DFT results

Formula	Symmetry	Functional	K_0 [GPa]	experiment
Na2SbInTe4	P2/m	DFT-PBEsol	31	-
Pt4AsP6N	P1	DFT-PBEsol	183	-
Ti2NbMg	P4/mmm	PET-OMat-S (machine-learned potential)	68	-
ordered Na0.5Li1.5Se	P-4m2	PBEsol+D3	36	-
ordered W0.75Mo0.25	P4/mmm	PET-OMAD-S (machine-learned potential)	287	-
Nb3Ru	Fm-3m	DFT-r2SCAN	217	-
BaMg2O3	Immm	DFT-PBEsol	115	-
VNb	Fd-3m	BEEF-vdW	171	VNb (alloy, Im-3m): bulk modulus = 153.8 GPa (from elastic constants measured by in-situ neutron diffraction)
KLiO	P4/nmm	DFT-PBEsol	40	-
SrAuCuGe2	I-4m2	PET-OMAD-S (machine-learned potential)	76	-
Al7PAs4Sb2	R3m	PET-MAD-S 1.6 (machine-learned potential)	63	-
YMgPt2Sb2	P-4m2	PET-OMAD-S (machine-learned potential)	102	-
ordered Cs0.5Rb0.5H	R3m	PBEsol+D4	12	-
NaRa2O6Br	Fm-3m	PET-MAD-S 1.6 (machine-learned potential)	77	-
SrPbSe2	P4/mmm	PET-OMAD-S (machine-learned potential)	46	-
MoVB4	Immm	PET-OMat-S (machine-learned potential)	273	-
Sr2Ir2GaSi	P4mm	PET-OMAD-S (machine-learned potential)	34	-
Hf2VC2	R-3m	DFT-PBEsol	174	-
ReMoS3Te	P3m1	optPBE-vdW	44	-
GaAlBN3	Imm2	PBEsol+D3(BJ)-ATM	244	-
PbTe3	P4/mmm	DFT-PBEsol	50	-
ordered Ga2.5Al0.5As2N	P3m1	PET-OMAD-S (machine-learned potential)	83	-
VNb5N3	Cm	PET-OMat-S (machine-learned potential)	237	-
ordered YHf0.75Zr0.25P	C2/m	DFT-PBEsol	109	-